Computed values

hexagonal titanium nitride (TiN) (P-62m, no. 189) | SCAN | V/N 10.5 Å³/atom [observed: TiN (Fm-3m): volume = 9.51 Å³/atom (diffraction)]
BaLaCuO4 (I4mm) | MACE-MPA-0 (machine-learned potential) (remark: without LO-TO splitting) | highest phonon wavenumber at q = 0 (without LO–TO splitting) 519 cm⁻¹
tetragonal lithium orthoniobate (Li3NbO4) (I4/mmm, no. 139) | B3PW91 | calculated band-gap energy 2.94 eV
BaCdOSe (P63mc) | PBEsol (remark: without LO-TO splitting) | highest phonon wavenumber at q = 0 (without LO–TO splitting) 502 cm⁻¹
Cd2HgZnTe4 (P3m1) | HSE06 | calculated direct gap E_g,dir 0.982 eV
PdAgC2 (P63/mmc) | LDA | D(E) averaged from about 0.2 eV below to about 0.2 eV above E_F 0.498 states/eV per atom
ZrTi3Sb2P2 (P3m1) | MS-B86bl | V/N 18.7 Å³/atom
tetragonal Ca6La3SrBa2 (I4mm, no. 107), (110) in-plane biaxial strain of -1.5% | HISS | V/N 47.3 Å³/atom
trigonal SiGe (P3m1, no. 156) | GFN1-xTB (tight binding) | min. optical phonon freq. at Γ (imag. as negative) 48.60 cm⁻¹
orthorhombic V4C3 (Cmmm, no. 65) | HSE06 | D(E) averaged from about 0.2 eV below to about 0.2 eV above E_F 0.424 states/eV per atom
monoclinic Al2InP2As (Cm, no. 8) | HSE06 | calculated band-gap energy 2.20 eV
monoclinic In2Au2Se3S (Pm, no. 6) | PET-MAD-S 1.6+D3(BJ) (machine-learned potential) (remark: without LO-TO splitting) | highest phonon wavenumber at q = 0 (without LO–TO splitting) 336 cm⁻¹